DFT results

monoclinic sodium nickel oxide / BEEF-vdW / bulk modulus: 106 GPa; vs measured: bulk modulus 119.6 GPa (monoclinic Jahn-Teller distorted layered, 290 K, high-pressure neutron powder diffraction)
zircon-type holmium orthovanadate / r²SCAN / bulk modulus: 147 GPa; vs measured: bulk modulus 143 GPa (powder, high-pressure X-ray diffraction in argon)
Ti2InC MAX phase / vdW-DF-cx / bulk modulus: 139 GPa; vs measured: bulk modulus 148 GPa (MAX phase)
bcc iron (space group Im-3m) / rev-vdW-DF2 / bulk modulus: 210 GPa; vs measured: bulk modulus 166.4 GPa (body-centered cubic, ultrasonic)
zircon-type bismuth vanadate / AM05 / bulk modulus: 115 GPa; vs measured: BiVO4 (C2/c): bulk modulus 150 GPa
quartz-type gallium arsenate / vdW-DF-cx, Reuss's bound, as under hydrostatic pressure / bulk modulus: 33 GPa
rock salt rubidium iodide / vdW-DF2 / bulk modulus: 12 GPa; vs measured: bulk modulus 10.49 GPa (NaCl structure, ultrasonic)
zinc-blende InAs (space group F-43m) / PET-OMAD, Reuss's bound at 300 K, on a structure that the potential relaxed and DFT didn't / bulk modulus: 52 GPa; vs measured: bulk modulus 60 GPa (zincblende)
TmZn intermetallic (space group Pm-3m) / r2SCAN+D4 / bulk modulus: 74 GPa; vs measured: bulk modulus 70.7 GPa (300 K)
monoclinic zirconia / PBE0, Reuss's bound, as under hydrostatic pressure / bulk modulus: 200 GPa; vs measured: bulk modulus 159 GPa (powder, 298 K, synchrotron X-ray diffraction under hydrostatic pressure)
sursassite (Mn2Al3Si3O11(OH)3) / SCAN / bulk modulus: 147 GPa
cerium copper silicide CeCu2Si2 (space group I4/mmm) / PBEsol, Reuss's bound at 300 K, on the crystal relaxed again in that / bulk modulus: 121 GPa; vs measured: bulk modulus 125 GPa
calcium tungstate (space group I41/a) / RPBE / bulk modulus: 61 GPa; vs measured: bulk modulus 74 GPa (scheelite, powder, ADXRD in diamond-anvil cell)
zircon-type yttrium chromate(V) / HSE / bulk modulus: 134 GPa; vs measured: bulk modulus 136 GPa (zircon, powder, 300 K, high-pressure XRD)
spodumene (LiAlSi2O6) / revPBE / bulk modulus: 120 GPa; vs measured: bulk modulus 145 GPa (resonant ultrasound spectroscopy)
yttrium nickel borocarbide (space group I4/mmm) / BLYP / bulk modulus: 164 GPa; vs measured: bulk modulus 200 GPa (298 K, compression under pressure)
Ca2CuO3 (space group Immm) / rVV10 / bulk modulus: 115 GPa
orthorhombic calcium metagermanate perovskite / BEEF-vdW / bulk modulus: 158 GPa; vs measured: bulk modulus 194 GPa (GdFeO3-type perovskite, isothermal, from high-pressure compression)
wurtzite cadmium sulfide / vdW-DF2 / bulk modulus: 46 GPa; vs measured: bulk modulus 61.5 GPa
AlB2-type tantalum diboride / vdW-DF-cx / bulk modulus: 312 GPa; vs measured: bulk modulus 336.3 GPa (AlB2-type hexagonal, powder, equation of state from high-pressure X-ray diffraction)
NdB6 (space group Pm-3m) / GGA-PBEsol / bulk modulus: 181 GPa; vs measured: bulk modulus 205 GPa (200 K, from elastic constants)
1T-vanadium diselenide / optB86b-vdW, Reuss's bound, as under hydrostatic pressure / bulk modulus: 35 GPa; vs measured: bulk modulus 46.5 GPa (1T trigonal, 300 K, high-pressure powder x-ray diffraction)
lanthanum zirconate (space group Fd-3m) / r2SCAN+D4 / bulk modulus: 171 GPa; vs measured: bulk modulus 168 GPa (powder, synchrotron XRD in a diamond anvil cell)
NaCrSi2O6 (space group C2/c) / r2SCAN0 / bulk modulus: 141 GPa; vs measured: bulk modulus 134 GPa (with a fitted pressure derivative of 2.0, by high-pressure x-ray diffraction, on a single crystal)